CSi₁₁ [C222] by GGA-PBEsol => volume 14.0 Å³ per atom
Li₄AsH [I4₁/a], uniaxial ε_[001] = -2.25%, ε⊥ = 0 by r2SCAN+D3(BJ)-ATM => energy relative to the unstrained cell 1.859 meV/atom, uniaxial stress, positive in tension -1.821 GPa
SnWS₂Se₂ [P3m1] by r2SCAN+rVV10 => density of states within about 0.2 eV of the Fermi level 0.209 states/eV per atom
ZrNbMo₂N₄ [P2/m], +1.5% (001) biaxial strain by GGA-PBEsol => lattice constant a 5.099 Å, lattice constant b 2.942 Å, lattice constant c 5.725 Å, density 8.354 g/cm³, mean distance to the nearest neighbour 2.195 Å, shortest distance from N to its first shell of neighbours 2.164 Å
CsPbClBr₂ [P4/mmm] by DFT-LDA => lowest optical phonon at the zone centre (negative if imaginary) -38.59 cm⁻¹
YScSi₂O₇ [C2] by HSE => theoretical band gap 6.76 eV
CdCuAl4O8 [F-43m], +2% biaxial strain in the (001) plane by SevenNet-0 (machine-learned potential) => energy relative to the unstrained cell 3.635 meV/atom, mean in-plane stress, positive in tension 2.824 GPa
zirconium nitride chloride (ZrNCl) [R3̄m], 3 GPa by PBE+D3(BJ) => volume 16.3 Å³ per atom [observed: ZrNCl (R-3m) at ambient pressure: volume = 17.29 Å³/atom (diffraction)]
Cs₂LiBiBr₆ [Fm3̄m] by GLLB-SC => mean electron effective mass 0.55 electron masses
RuIr [P6̄m2] by GGA-PBEsol => lattice constant a 2.708 Å, lattice constant c 4.307 Å, density 17.81 g/cm³, mean distance to the nearest neighbour 2.661 Å, shortest distance from Ir to its first shell of neighbours 2.661 Å, longest distance from Ir to its first shell of neighbours 2.708 Å
GeAs₂S₂Te₂ [R3m] by rev-vdW-DF2 (remark: doubtful: the gap is so narrow that the bands may be crossed or inverted) => theoretical smallest direct gap 0.029 eV
yttrium orthoaluminate (YAlO₃) [R32], uniaxially strained by -3% along [0001] by HSE06@PBE => theoretical smallest direct gap 5.837 eV
MnPtTe₂ [Pmma], uniaxially strained by +1% along [100] by GGA-PBEsol => lattice constant a 5.571 Å, lattice constant b 4.121 Å, lattice constant c 7.221 Å, density 10.12 g/cm³, mean distance to the nearest neighbour 2.747 Å, shortest distance from Mn to its first shell of neighbours 2.730 Å
Cu2GaAlO4 [P-3m1] by DFT-LDA => theoretical band gap 1.39 eV [observed: CuAl0.5Ga0.5O2 (alloy, R-3m): band gap = 2.84 eV (optical absorption)]
orthorhombic PtSi [Pnma], +1% uniaxial strain along [100] by GGA-PBE => density of states within about 0.2 eV of the Fermi level 0.245 states/eV per atom, energy relative to the unstrained cell 0.811 meV/atom, uniaxial stress, positive in tension 1.726 GPa
tetragonal SrTiO3 [I4/mcm], +2% uniaxial strain along [001], other dimensions held by DFT-LDA => theoretical smallest direct gap 1.907 eV [observed: unstrained SrTiO3 (I4/mcm): band gap = 3.2 eV (single crystal, 4.2 K, spectroscopic ellipsometry)]